Calculated properties

compound & symmetry & case & experiment & method & remark & theoretical E_gap [eV] \\
\hline
delafossite YCuO₂ & R3̄m, rhombohedral & - & YCuO2 (phase not stated): optical gap = 3.5 eV & hybrid DFT (HSE06) & - & 3.98 \\
Cu₅Ag & P2/m, monoclinic & - & - & hybrid DFT (HSE06) & - & 0.00 \\
Nb3Au2 & I4/mmm & -1.2% biaxial strain in the (001) plane & - & DFT (r2SCAN) & - & 0.00 \\
Na₂Mg₂AsSb & P4mm, tetragonal & - & - & DD-r2SCANH & - & 1.75 \\
SrRh₂GeP & I4mm, tetragonal & - & - & optB88-vdW & doubtful: it relaxed to a cell whose proportions differ from the given one's by over 8% & 0.00 \\
Bi₂Sb₄O₈Te & P1̄, triclinic & - & - & DD-r2SCANH+SOC & - & 2.36 \\
MgCd₃Se₄ & P4̄3m, cubic & - & - & DD-r2SCANH & - & 2.34 \\
antiperovskite Sr₃NSb & Pm3̄m, cubic & -2% biaxial strain in the (001) plane & unstrained Sr3NSb (Pm-3m): band gap = 1.15 eV (powder, diffuse reflectance) & HSE12s & - & 0.81 \\
ZnSe & I4/m, tetragonal & - & ZnSe (F-43m): band gap = 2.8 eV (0 K) & DFT (PBEsol) & - & 1.28 \\
1T-HfS₂ & - & +0.5% biaxial strain in the (0001) plane & unstrained HfS2 (P-3m1): band gap = 1.9 eV & B3PW91 & - & 2.38 \\
HfTaCN & Pmma & - & - & HISS & - & 0.00 \\
F & R3̄m, rhombohedral & at 6 GPa & - & DFT (r2SCAN) & - & 2.75 \\
TiNb2Mo5 & I4/mmm & - & - & DFT (PBEsol) & - & 0.00 \\
NaLi₂BrI₂ & I4/mmm, tetragonal & at 2 GPa & - & hybrid DFT (HSE06) & - & 5.31 \\
Ag₂ZnSiS₂Se₂ & Fmm2, orthorhombic & - & - & rev-vdW-DF2 & - & 0.43 \\
TiVSeTe3 & P3m1 & - & - & hybrid DFT (HSE06) & - & 0.00 \\